DFT results

With GGA-PBEsol, we obtain for orthorhombic Ca₃Hf₂TiIr₃Ga₃ in Imm2, #44 a polycrystalline shear wave velocity of 2.281 km s⁻¹ and a θD from elastic constants of 295.7 K. With WC, we obtain for the (001) surface of YZr5Zn6 in Immm (21.2 Å film) a work function φ of 3.4 eV. Calculations on substitutional Mo on the Ta site in rhombohedral Ca₂LaTaO₆ in R3̄, #148 (1/7 substitution) with r2SCAN+D3(BJ)-ATM yield a total spin magnetic moment of the cell of 1 Bohr magnetons and a largest local magnetic moment (spin contribution) of 0.575 Bohr magnetons. With GGA-PBEsol, we obtain for the (110) surface of cubic RuCuZn₂ in Fm3̄m, #225 (6.2 Å thick film) a surface energy per unit area of 1.8 J m⁻². Calculations on substitutional Mn on the Co site (site 1 of 3) in orthorhombic Co₅Ni₃ in Cmmm, #65 (1/20 substitution) with GGA-PBEsol yield an electronic DOS in a window of about ±0.4 eV centered on the Fermi energy of 1.160 states/eV per atom, a spin polarization P close to the Fermi level of -56.50 %, a total spin magnetic moment of the cell of 41.8 Bohr magnetons and a largest local magnetic moment (spin contribution) of 2.700 Bohr magnetons. With HSE06 hybrid DFT, we obtain for hexagonal Pd₆Ge₂Sb in P6̄2m, #189 (remark: doubtful: it includes the strain energy of another functional's geometry) a formation enthalpy of -0.7 eV/atom. Calculations on trigonal Na₂SrO₂ in P3̄m1, #164 with LAK yield a calculated largest gap near EF of 3.524 eV and a calculated electronic gap between occupied and empty levels of 3.524 eV. With HISS, we obtain for monoclinic ordered Hf₀.₅Ti₁.₅CN in C2/m, #12 an electronic DOS in a window of about ±0.4 eV centered on the Fermi energy of 0.258 states/eV per atom. With GGA-PBEsol, we obtain for Pd substituting for Ir in TiFeIrGa in F-43m (1 in 8) a ΔE_sub of 0.8 eV. With PBEsol+D3(BJ), we obtain for monoclinic Sr₃Mg₂As₄ in C2/m, #12 (remark: doubtful: it includes the strain energy of another functional's geometry) a formation enthalpy of -1.0 eV/atom. Calculations on Bi substituting for Sn (site 2 of 3) in Sn3Si13 in Pm (1 in 6) with r2SCAN-L (remark: doubtful: it includes the strain energy of another functional's geometry) yield a ΔE_sub of 1.1 eV. With r2SCAN+D4, we obtain for a neutral Sb interstitial in In3AlP3Sb in Pm (32-atom cell) (remark: doubtful: the moment doesn't fit the electron count, so bands are partly filled on this k-mesh) a total spin magnetic moment of the cell of 0.833 Bohr magnetons and a largest local magnetic moment (spin contribution) of 0.216 Bohr magnetons. Calculations on Fe3PtNi2 in P4/mmm with PBEsol+DMFT yield a calculated band gap of 0.0 eV. With r2SCAN meta-GGA, we obtain for Ru substituting for Ge in In2Ge2O7 in Fd-3m (1 in 8) (remark: doubtful: differences from other cells or methods may come from unequal k-meshes, smearings or other settings) a largest local magnetic moment (spin contribution) of 1.318 Bohr magnetons. With r2SCAN+D3(BJ), we obtain for Pt5Se9Te in Cm an electronic DOS in a window of about ±0.4 eV centered on the Fermi energy of 0.252 states/eV per atom. With GGA-PBEsol, we obtain for substitutional vanadium on the Zr site in a sheet of zirconium(IV) sulfide (25% V doping) (remark: doubtful) a work function φ of 5.8 eV. Calculations on monoclinic tritin tetraoxide in P2₁/c, #14 with r2SCAN+D3(BJ) yield a conduction-band effective mass of 0.53 m_e. As measured, Cu2GeSe3 (Cc) has a formation enthalpy of -173.9 kJ/mol (powder, 298 K, EMF with a solid Cu+ electrolyte). With PBEsol+D3(BJ), we obtain for orthorhombic copper germanium selenide in Cmc2₁, #36 (remark: doubtful: it includes the strain energy of another functional's geometry) a formation enthalpy of 0.0 eV/atom. With HSEsol, we obtain for the (10-11) surface of ZrGe2O6 in P-31m (12.4 Å film) a calculated min. direct gap of 5.038 eV. Calculations on the (112̄0) surface of trigonal Mn₆CN₂ in P3̄1m, #162 (4.7 Å thick film) with HSE06 hybrid DFT (remark: doubtful) yield a work function φ of 3.2 eV. With r2SCAN meta-GGA, we obtain for a neutral Te vacancy (next to 3 Bi and 3 Sb) in a sheet of BiSbTe₃ (relative to the pure elements, supercell of 20 atoms) an energy of formation of 1.8 eV. Calculations on the (110) surface of tetragonal NaAgC₂ in P4/mmm, #123 (13.1 Å thick film) with HSE06 hybrid DFT yield a calculated min. direct gap of 3.003 eV. With HSE06 hybrid DFT, we obtain for the (100) surface of tetragonal LaFeIrSi₂ in I4̄m2, #119 (10.2 Å thick film) a total magnetic moment per atom of 0.5 μB per atom. With GGA-PBEsol, we obtain for a neutral Pt vacancy in tetragonal Rh₃PtAl₄ in P4/mmm, #123 (32-atom simulation cell) an electronic DOS in a window of about ±0.4 eV centered on the Fermi energy of 0.310 states/eV per atom.